{"formula": "CdMn2Si", "sg": "#123", "case": "(110) facet, slab thickness = 7.7 Å", "xc": "RPBE", "remark": "doubtful: it includes the strain energy of another functional's geometry", "surface energy [J/m²]": 1.03}
{"formula": "PdTiGe", "sg": "#157", "case": "neutral point defect V_Ge (next to 3 Pd and 6 Ti), 27-atom cell, chemical potentials of the pure elements", "xc": "r²SCAN", "defect formation energy [eV]": 3.01}
{"formula": "Mg3Al3InSc2O12", "sg": "#8", "xc": "DFT-LDA", "remark": "doubtful", "hole mass (harmonic mean over directions) [m_e]": 2.332}
{"formula": "Al", "sg": "#225", "case": "(001) facet, slab thickness = 8.1 Å", "xc": "GGA-PBE", "mean distance to the nearest neighbour [Å]": 2.857, "distance between the film's outermost nuclei [Å]": 6.271, "shortest distance between two atoms [Å]": 2.857}
{"formula": "ZrSiN2F2", "case": "(010) slab, roughly 7 angstroms thick, using the ordered phase's crystallographic axes", "xc": "r²SCAN", "calculated smallest direct gap [eV]": 3.167}
{"formula": "NbSiC2", "sg": "#160", "case": "(11-20) facet, slab thickness = 8.0 Å", "xc": "optB88-vdW", "density of states within about 0.2 eV of the Fermi level [states/eV per atom]": 0.295}
{"formula": "AsSbI6", "sg": "R3", "xc": "PBE+D3(BJ)", "lattice constant a [Å]": 7.249, "lattice constant c [Å]": 20.16, "density [g/cm³]": 5.204, "mean distance to the nearest neighbour [Å]": 2.889, "mean spacing of the layers [Å]": 6.718}
{"formula": "zincblende AlP", "sg": "#216", "case": "point defect Zn_Al, 1 of 16 replaced", "xc": "r²SCAN", "remark": "doubtful: it includes the strain energy of another functional's geometry", "substitution energy [eV]": 1.79}
{"formula": "rhombohedral Sn2K2O3", "sg": "#166", "experimental value": "volume 21.28 Å³/atom (diffraction)", "xc": "DFT-LDA", "volume [Å³ per atom]": 19.7}
{"formula": "Al6WNb", "sg": "#65", "case": "neutral point defect Al_Nb, 32-atom cell, chemical potentials of the pure elements", "xc": "LAK", "remark": "doubtful: it includes the strain energy of another functional's geometry", "defect formation energy [eV]": 2.73}
{"formula": "AgLiK2S2", "sg": "#115", "case": "point defect Ba_K, 1 of 8 replaced", "xc": "GGA-PBE", "lattice constant a [Å]": 4.397, "lattice constant c [Å]": 7.525, "mean distance from the doped site to its 9 nearest neighbours [Å]": 3.311, "change in volume per atom [%]": 3.892}
{"formula": "LuRbS2", "sg": "#166", "case": "neutral point defect Rb_i, 28-atom cell, chemical potentials of the pure elements", "xc": "GGA-PBE", "defect formation energy [eV]": 3.34}
{"formula": "Co3Ir2", "sg": "#71", "case": "(001) facet, slab thickness = 6.5 Å", "xc": "DFT-LDA", "density of states within about 0.2 eV of the Fermi level [states/eV per atom]": 1.805, "spin polarisation near the Fermi level [%]": -9.30, "largest spin moment on one atom [μB]": 1.569}
{"formula": "rutile GeO2", "case": "(100) facet, slab thickness = 6.6 Å", "experimental value": "bulk GeO2 (rutile, P42/mnm): band gap 4.68 eV (10 K, optical absorption)", "xc": "HSE06@PBE", "calculated band gap [eV]": 4.03}
{"formula": "SnCdCa", "sg": "#157", "xc": "DFT-LDA", "density of states within about 0.4 eV of the Fermi level [states/eV per atom]": 0.160}
{"formula": "B2 KCl", "sg": "#221", "case": "(110) facet, slab thickness = 10.6 Å", "experimental value": "KCl (Fm-3m): electron affinity 0.38 eV (single crystal, additively coloured crystal with K colloids, 300-450 C, assuming metal work function 2.2 eV, electronic conductivity temperature dependence)", "xc": "r²SCAN", "electron affinity [eV]": 0.76}
{"formula": "In4PSb3", "sg": "Amm2", "xc": "GGA-PBEsol", "volume [Å³ per atom]": 32.2}
{"formula": "Ti5Hf2N7", "sg": "#2", "case": "neutral point defect V_Hf, 28-atom cell, chemical potentials of the pure elements", "xc": "GGA-PBEsol", "defect formation energy [eV]": 3.49}
{"formula": "ZrSiO4", "case": "(110) slab, approximately 9 Å thick, with S on the outermost O sites", "xc": "GGA-PBEsol", "ionization potential [eV]": 6.47}
{"formula": "LaNbO4", "sg": "I41/a", "case": "(001) surface, 11.7 Å film", "xc": "GGA-PBE", "ionization potential [eV]": 6.91}
{"formula": "InSb-I", "case": "point defect Cd_In, 1 of 16 replaced", "xc": "WC", "remark": "doubtful: it includes the strain energy of another functional's geometry", "substitution energy [eV]": 0.52}
{"formula": "SnGe2O6", "sg": "#15", "xc": "HSE", "calculated widest gap near the Fermi level [eV]": 4.224, "calculated gap between filled and empty levels [eV]": 4.224}
{"formula": "gamma-AlH3", "case": "neutral point defect V_Al (site 1 of 2), 48 atoms per supercell", "xc": "GGA-PBE", "remark": "doubtful: the result may have an error that comes from the set-up or the analysis", "mean outward shift of the defect site's first shell of neighbours [Å]": -0.619}
{"formula": "NbTaLi2O6", "sg": "#146", "xc": "GGA-PBEsol", "calculated band gap [eV]": 4.06}
{"formula": "SnTiZr2N4Cl4", "sg": "#42", "case": "isolated sheet, 3-layer stack", "xc": "r²SCAN+D3(BJ)", "cleavage energy [J/m²]": 0.25}
{"formula": "Sn3PbO8", "sg": "#65", "case": "(100) facet, slab thickness = 10.2 Å", "xc": "HSE06@PBE", "calculated band gap [eV]": 1.66}
{"formula": "Pd4Se", "sg": "#114", "case": "(001) facet, slab thickness = 11.3 Å", "xc": "GGA-PBEsol", "work function [eV]": 4.82}
{"formula": "In3AsSb2", "sg": "#156", "case": "(11-20) facet, slab thickness = 6.8 Å", "xc": "GGA-PBE", "ionization potential [eV]": 4.57}
{"formula": "Sr2H3NO6", "sg": "P-62m", "xc": "PBE+D3", "energy of formation [eV per atom]": -1.72}
{"formula": "Ga2PSb", "case": "(11-20) slab, approximately 8 Å thick, with Bi on the outermost Sb sites", "xc": "HSEsol", "electron affinity [eV]": 3.52}
{"formula": "brucite MgH2O2", "sg": "P-3m1", "case": "sheet, 2 layers", "xc": "PBEsol+D3", "mean electron mass [electron masses]": 0.56}
{"formula": "Sc2S3", "sg": "#12", "experimental value": "Sc2S3 (Fddd): formation enthalpy -1171.5 kJ/mol (298 K)", "xc": "vdW-DF-cx", "remark": "doubtful: it includes the strain energy of another functional's geometry", "energy of formation [eV per atom]": -2.22}